Computed values

We ran r²SCAN on AsAlNP (Pmm2, No. 25) (lattice parameters set to GaAlNP values) and found that its density of states within about 0.2 eV of the Fermi level is 0.250 states/eV per atom, its mean Fermi velocity is 6.420 10⁵ m/s, its Drude plasma energy (mean over directions) is 4.597 eV and its resistivity times mean free path, ρλ (mean over directions) is 17.27 10⁻¹⁶ Ω m².

We ran optB88-vdW on fluorite-type CoSi2 (Fm-3m) and found that its density of states within about 0.2 eV of the Fermi level is 0.354 states/eV per atom and its mean Fermi velocity is 7.307 10⁵ m/s.

We ran PBEsol on LaFe2P2 (I4/mmm) and found that its density of states within about 0.2 eV of the Fermi level is 0.694 states/eV per atom, its shear modulus (Hill average) is 84.97 GPa, its Young's modulus (Hill average) is 210.7 GPa, its elastic constant C11 is 303.2 GPa, its elastic constant C12 is 92.39 GPa and its elastic constant C13 is 98.31 GPa.

When CaSn2Sb2 (P-3m1, No. 164) (lattice parameters set to CaZn2Sb2 values) is calculated with TPSS, the density of states within about 0.2 eV of the Fermi level is 0.509 states/eV per atom.

When PtCu (P63/mmc, No. 194) is calculated with LDA, the density of states within about 0.2 eV of the Fermi level is 1.275 states/eV per atom and the mean Fermi velocity is 2.615 10⁵ m/s.

We ran PBEsol on WC-type niobium mononitride (under uniaxial strain of -1% in the [11-20] direction) and found that its density of states within about 0.2 eV of the Fermi level is 0.115 states/eV per atom, its Drude plasma energy (mean over directions) is 1.696 eV, its resistivity times mean free path, ρλ (mean over directions) is 56.75 10⁻¹⁶ Ω m², its energy relative to the unstrained cell is 1.774 meV/atom and its uniaxial stress, positive in tension is -5.329 GPa. Experimentally, NbN (Fm-3m) has a plasma energy of 9.15 eV (film, Drude-Lorentz fit to a published dielectric function).

We ran PBEsol on RuAl (ruthenium aluminide) (Pm-3m, No. 221) (lattice parameters set to RuSi values) and found that its density of states within about 0.2 eV of the Fermi level is 0.702 states/eV per atom, its mean Fermi velocity is 6.161 10⁵ m/s, its Drude plasma energy (mean over directions) is 8.306 eV and its resistivity times mean free path, ρλ (mean over directions) is 5.318 10⁻¹⁶ Ω m².

When L12 scandium trialuminide (ε_biax = +1.6% in the (111) plane) is calculated with PBE, the density of states within about 0.2 eV of the Fermi level is 0.349 states/eV per atom, the mean Fermi velocity is 6.775 10⁵ m/s, the energy relative to the unstrained cell is 5.045 meV/atom and the mean in-plane stress, positive in tension is 2.862 GPa.

We ran PBE on TiAl3-type TaGa3 (ε_biax = +1.2% in the (001) plane) and found that its density of states within about 0.2 eV of the Fermi level is 0.238 states/eV per atom, its energy relative to the unstrained cell is 4.335 meV/atom and its mean in-plane stress, positive in tension is 3.408 GPa.

When γ-titanium aluminide (P4/mmm, No. 123) (ε_biax = -3% in the (001) plane) is calculated with optB88-vdW, the density of states within about 0.2 eV of the Fermi level is 0.923 states/eV per atom, the mean Fermi velocity is 3.715 10⁵ m/s, the Drude plasma energy (mean over directions) is 5.147 eV, the Drude plasma energy (in the basal plane) is 5.293 eV, the Drude plasma energy (along c) is 4.841 eV and the resistivity times mean free path, ρλ (mean over directions) is 8.204 10⁻¹⁶ Ω m².

We ran r²SCAN on rocksalt indium monotelluride (at p = 4 GPa) and found that its density of states within about 0.2 eV of the Fermi level is 0.429 states/eV per atom, its mean Fermi velocity is 10.43 10⁵ m/s, its Drude plasma energy (mean over directions) is 7.078 eV and its resistivity times mean free path, ρλ (mean over directions) is 11.55 10⁻¹⁶ Ω m².

When YAu2 (I4/mmm, No. 139) is calculated with r²SCAN, the density of states within about 0.2 eV of the Fermi level is 0.343 states/eV per atom and the mean Fermi velocity is 6.764 10⁵ m/s.

We ran PBEsol on famatinite Cu3SbS4 (I-42m) and found that its density of states within about 0.2 eV of the Fermi level is 0.264 states/eV per atom.

When AlB2-type zirconium diboride is calculated with r²SCAN, the density of states within about 0.2 eV of the Fermi level is 0.100 states/eV per atom.

We ran r²SCAN on β-lithium aluminide (Fd-3m, No. 227) (under uniaxial strain of -3% in the [111] direction) and found that its density of states within about 0.2 eV of the Fermi level is 0.134 states/eV per atom, its Drude plasma energy (mean over directions) is 2.760 eV, its Drude plasma energy (along c) is 2.318 eV, its resistivity times mean free path, ρλ (mean over directions) is 42.04 10⁻¹⁶ Ω m², its resistivity times mean free path, ρλ (in the basal plane) is 35.81 10⁻¹⁶ Ω m² and its resistivity times mean free path, ρλ (along c) is 64.44 10⁻¹⁶ Ω m².

We ran r²SCAN on GaCu2 (I4/mmm) and found that its density of states within about 0.2 eV of the Fermi level is 0.239 states/eV per atom and its mean Fermi velocity is 11.19 10⁵ m/s.